Computed values

| compound | symmetry | system | expt. | theory | result |
|---|---|---|---|---|---|
| GaHSiSr | P3m1, No. 156 | - | volume = 19.00 Å³/atom (diffraction) | HSE06 | mean atomic volume 18.8 Å3/atom |
| ZnC₂ (zinc acetylide) | P3̄m1, No. 164 | - | - | LDA | E_f 0.03 eV atom⁻¹ |
| CuScSe₂ | P3m1, No. 156 | - | - | r2SCAN | piezoelectric d coefficient for hydrostatic loading 2.0 pC/N; minimum principal strain per unit electric field along the polar axis 0.6 pC/N; highest piezoelectric charge constant in shear 10.4 pC/N; maximum thickness-shear electromechanical coupling coefficient k² 1.6 % |
| KO₃Pa | Pnma, No. 62 | - | - | HSE06 | computed Eg (direct) 5.02 eV |
| SnSe (tin monoselenide) | C2/m, No. 12 | - | SnSe (orthorhombic (GeS-type, Pnma)): smallest direct gap = 1.07 eV (single crystal, 20 K, photoreflectance) | HSE06 | computed Eg (direct) 1.36 eV |
| Na2Re3O9 | P-3m1 | - | - | r2SCAN, from the Fermi surface | ⟨ωp⟩ 5.82 eV |
| CCaLi₂ | Pmmn, No. 59 | - | - | r2SCAN | mean atomic volume 14.0 Å3/atom |
| Ca₂ISiZn | R3m, No. 160 | - | - | r2SCAN+rVV10, for the best-conducting or the mean polarisation | energy ħω_pl of the lowest plasma resonance (highest-conductivity or mean polarisation) 14.31 eV |
| D019 Fe₃Ge | - | - | saturation moment per atom = 1.43 μB (Ni3Sn type) | r2SCAN | net spin moment 1.91 Bohr magnetons per atom |
| ordered Na₀.₅Li₂.₅Sn | P4/mmm, No. 123 | - | - | r2SCAN | net spin moment 0.00 Bohr magnetons per atom |
| Ge₂IrLu | Cmcm, No. 63 | - | - | r2SCAN | computed VBM–CBM gap 0.00 eV |
| In₂LiP₂ | R3̄m, No. 166 | - | - | r2SCAN+rVV10 | net spin moment 0.00 Bohr magnetons per atom |
| AsBe₃P | Cc, No. 9 | - | - | r2SCAN+rVV10 | E_f -0.25 eV atom⁻¹ |
| LiLuPdSn | F4̄3m, No. 216 | - | - | r2SCAN+rVV10 | mean atomic volume 17.9 Å3/atom |
| AuBaFTe | Cmme, No. 67 | - | - | r2SCAN+rVV10 | net spin moment 0.00 Bohr magnetons per atom |
| Na₃VS₄ (sodium tetrathiovanadate) | P4̄2₁c, No. 114 | gap: G0W0 | - | the Bethe-Salpeter equation (on r2SCAN's bands) | Eb^BSE (lowest singlet exciton) 0.461 eV; exciton singlet–triplet splitting 92.0 meV |
| TlSnCl₃ (thallium tin trichloride) | Cc, No. 9 | - | - | r2SCAN+rVV10 | mean atomic volume 29.7 Å3/atom |
| O₃SnTi | R3̄, No. 148 | - | - | HSE06 | net spin moment 0.00 Bohr magnetons per atom |
| BiCaNaSe₃ | Cm, No. 8 | gap: HSE06, wavelength: 1550, thickness: 500 | - | r2SCAN+rVV10 | computed Kane energy at the minimum direct band gap 4.95 eV |
| Cd₂InLu | P4/mmm, No. 123 | - | - | PBEsol | E_f -0.30 eV atom⁻¹ |
| BaHf₂N₃ | I4/mmm, No. 139 | - | - | PBEsol | net spin moment 0.00 Bohr magnetons per atom |
| Bi₂PbPo₂Te₂ | R3̄m, No. 166 | - | - | optB86b-vdW | crystallographic density Dx 8.72 g/cm3; E_hull (compound itself excluded from the hull) 21 meV per atom |
| CdAs₂O₆ (cadmium metaarsenate) | P3̄1m, No. 162 | - | volume = 10.91 Å³/atom (293 K, diffraction) | r2SCAN | mean atomic volume 11.1 Å3/atom |
| BiO₆Ti₂Tl | R3m, No. 160 | - | - | HSE06 | E_f -2.20 eV atom⁻¹ |